First-principles data

Within DFT (PBEsol), Cu4MnS5 (I-4, #82) (under biaxial strain of -2% in the (001) plane) (remark: doubtful: the smearing may have much effect on the result) is found to have a magnetization M of 0.1 μ_B/atom.
BeSe2 (Pnnm, #58) was studied in DFT (PBEsol), where its volume per atom equals 17 Å³/atom.
cubic double perovskite WZnSr2O6 was studied in r2SCAN meta-GGA (remark: doubtful), where its harmonic mean of the directional hole effective masses equals 0.701 m₀.
BaP2O4H4 (Ccce) (+1% uniaxial strain along [001]) was studied in MACE-MPA-0+D3(BJ) (machine-learned potential), where its volume per atom equals 14 Å³/atom. Measurements on unstrained BaP2O4H4 (Ccce) find a volume of 13.64 Å³/atom (296 K, diffraction).
W2S (C2/m, #12) was studied in r2SCAN meta-GGA, where its density ρ equals 13.07 g/cm³, its mean nearest-neighbour distance equals 2.470 Å, its lattice parameter along the a axis equals 13.59 Å, its cell parameter along the b axis equals 3.165 Å, its c lattice constant equals 9.602 Å and its cell angle beta (conventional cell) equals 100.4 deg.
3R-WS2 (R3m) (+0.5% uniaxial strain along [1-100]) was studied in GFN1-xTB (tight binding) (remark: doubtful: it relaxed to a cell whose proportions differ from the given one's by over 8%), where its energy relative to the unstrained structure equals 0.261 meV atom⁻¹ and its uniaxial tensile stress (negative in compression) equals 0.976 GPa.
Within r2SCAN meta-GGA, In7Te10 (R32, #155) (external pressure of 6 GPa) is found to have a calculated Eg of 1.1 eV.
Zn2HgSnTe2Se2 (P1, #1) was studied in DFT (PBEsol), where its electron band mass equals 0.43 m₀.
Co4PtNi (Pmm2) was studied in EAM (force field), where its K0 equals 185 GPa.
Within r2SCAN meta-GGA, CdPb4S2Te3 (Cm, #8) is found to have a lattice parameter along the a axis of 14.98 Å, a cell parameter along the b axis of 4.341 Å, a c lattice constant of 10.64 Å, a density ρ of 7.490 g/cm³, a mean nearest-neighbour distance of 2.896 Å and a cell angle beta (conventional cell) of 117.2 deg.
Within HSE06 hybrid DFT, Ir4Fe3Si (I4/mmm, #139) is found to have a calculated Eg of 0.0 eV.
Within DFT (PBEsol), MnAg2 (C2/m) (+1% biaxial strain in the (010) plane) is found to have a magnetization M of 0.0 μ_B/atom.